According to optB86b-vdW, Ti2CrN3 (Immm) has a net moment of 0.31 μB/atom.

At the PBEsol+D3(BJ) level, alpha-SnO (P4/nmm) shows a volume of 16.1 Å³/atom. As measured, SnO (P4/nmm) has a volume of 17.46 Å³/atom (diffraction).

At the DFT-PBEsol level, HfGeO4 (Fmmm) shows a volume of 25.8 Å³/atom. Experimentally, HfGeO4 (I41/a) has a volume of 10.34 Å³/atom (diffraction).

At the DFT (LDA) level, a 2D sheet of InSb3Te6 (Cm) (1 monolayer) (remark: doubtful) shows an ionization energy of 5.04 eV.

At the DFT-PBEsol level, Sn3PbSe4 (Pm-3m) shows a density of 6.773 g/cm³, a mean distance to the nearest neighbour of 2.998 Å, a lattice constant a of 5.996 Å, a mean distance from Sn to its 6 nearest neighbours of 2.998 Å and a mean distance from Pb to its 6 nearest neighbours of 2.998 Å.

According to PW91, wurtzite GaP(10-10) surface (P6_3mc) (13.3 Å slab) has an electron affinity of 3.91 eV. When GaP (F-43m) is measured, the electron affinity is 4 eV (300 K).

According to DFT-PBEsol, a V_In (q = 0) center (site 3 of 4) in Sc3In4GaBAl3N12 (P3) (24-atom supercell) has a mean outward shift of the defect site's first shell of neighbours of 0.014 Å and a largest shift of a host atom of 0.119 Å.

At the DFT-PBEsol level, a Sb_Ta center (site 4 of 4) in Ta2NbN3 (P3) (with 25% antimony) shows a lattice constant a of 5.279 Å, a lattice constant c of 5.998 Å, a mean distance from the doped site to its 6 nearest neighbours of 2.353 Å and a change in volume per atom of 7.347 %.

According to r2SCAN+SOC, scheelite-type PbWO4(001) surface (12.3 Å slab) has an ionization energy of 7.67 eV.

According to MACE-MPA-0 (machine-learned potential), a Li_i (q = 0) center in CuO (P4_2/mmc) (Cu-rich case, periodic cell with 32 atoms) has a defect formation energy of -0.63 eV.

At the DFT-r2SCAN level, a Ge_Si center (6-fold site) in NbReSi (P31m) (substituted fraction x = 1/9) shows a density of states within about 0.4 eV of the Fermi level of 0.445 states/eV per atom.

According to HSE06@PBE, Al2O3(11-20) surface (R3m) (7.5 Å slab) has an electron affinity of 3.07 eV. When Al2O3 (phase not stated) is measured, the electron affinity is 1.92 eV.

According to SevenNet-l3i5 (machine-learned potential), a F_i (q = 0) center in stishovite (SiO2) (Si-rich case, periodic cell with 24 atoms) has a defect formation energy of 4.29 eV.

According to DFT-r2SCAN, the (001) surface of Ge (P43212) (10.5 Å film, hydrogen-capped) has an ionization energy of 5.26 eV.

At the DFT-PBE level, a (110) slab of Fe (≈10 Å thick, Fe → Ru substitution at the outermost Fe sites) shows a work function of 5.14 eV.

At the PBEsol+D3(BJ) level, a neutral P vacancy (site 2 of 3) in Al4P3As (R3m) (32-atom cell) (remark: doubtful: the moment doesn't fit the electron count, so bands are partly filled on this k-mesh) shows a net spin moment of the cell of 0.536 μB and a largest spin moment on one atom of 0.027 μB.

At the DFT (LDA) level, the (010) surface of monoclinic Ga2S3 (Cc) (12.8 Å film) shows an electron affinity of 4.40 eV.

According to DFT (LDA), HfTiO4(010) surface (Pc) (9.8 Å slab) has an electron affinity of 4.36 eV.

According to revPBE, Ga2AlNP2(100) surface (Imm2) (3.6 Å slab) has a calculated smallest direct gap of 1.187 eV.

According to r2SCAN+rVV10, a S_O center in delafossite AgGaO2 (R-3m) (substituted fraction x = 1/14) has a calculated widest gap near the Fermi level of 1.061 eV and a calculated gap between filled and empty levels of 1.061 eV. Measurements on undoped AgGaO2 (R-3m) find an optical gap of 2.38 eV (optical onset).

According to DFT-r2SCAN, a Ta_Nb center (site 2 of 2) in NbSiC2 (P3m1) (substituted fraction x = 1/8) has a density of states within about 0.4 eV of the Fermi level of 0.243 states/eV per atom.

According to DFT (LDA), the (010) surface of InSb (Pmmn) (12.2 Å film) has a density of states within about 0.2 eV of the Fermi level of 0.512 states/eV per atom.

At the SevenNet-0 (machine-learned potential) level, InGaPSb (Pm) shows a volume of 28.0 Å³/atom.

According to DFT (LDA), a Pb_In center in InGaS2 (P6_3mc) (substituted fraction x = 1/8) (remark: doubtful: it includes the strain energy of another functional's geometry) has a substitution energy of 1.65 eV.